First-principles data

Compound	Symmetry	Case	Theory	Remark	Result	experiment
zinc blende ZnS	F-43m	-	HSE06@PBE	-	calculated smallest valence-to-conduction band gap at the same k-point 3.425 eV	band gap = 3.6 eV (sphalerite, at Γ)
L12 MnPt3	Pm-3m	-	DFT-PBE	-	density of electronic states g(E) within roughly 0.2 eV on either side of the Fermi level 0.794 states/eV per atom; mean Fermi speed 4.157 10⁵ m/s; spin polarization near the Fermi level 27.75 %; largest on-site spin moment 3.741 Bohr magnetons	ordered moment = 3.6 μB (for Mn, 77 K, neutron diffraction with magnetization)
ordered Sn0.5Ge0.5Se2	P-3m1	-	DFT (LDA)	-	bulk modulus K 41 GPa	-
Ga3AlO6	Cm	-0.75% uniaxial strain along [001]	DFT-PBE	-	unit cell dimension a 12.36 angstrom; lattice parameter b 3.039 angstrom; c 5.795 angstrom; crystallographic density Dx 5.219 g/cm3; mean nearest-neighbour distance 1.877 angstrom; shortest center-to-vertex distance in the O coordination polyhedron 1.851 angstrom	-
Co-Pd compound Co2Pd	Immm	+1.5% biaxial strain in the (001) plane	SevenNet-0 (machine-learned potential)	doubtful: it relaxed to a cell whose proportions differ from the given one's by over 8%	total energy per atom referenced to zero strain 4.215 meV atom⁻¹; ⟨σ∥⟩ (tension positive) 3.497 GPa	-
SnSi3	P3m1	at 1 GPa	GFN1-xTB (tight binding)	-	frequency of the lowest Γ-point optical mode (negative values denote imaginary frequencies) 50.89 cm⁻¹	-
ZrTiNbN3 (zirconium titanium niobium nitride)	Imm2	-0.8% biaxial strain in the (001) plane	RPBE	-	calculated E_gap 0.00 eV	-
Ti4HgPbC2 (titanium mercury lead carbide)	P-6m2	+1% biaxial strain in the (11-20) plane	DFT-PBE	-	density of electronic states g(E) within roughly 0.2 eV on either side of the Fermi level 0.411 states/eV per atom	-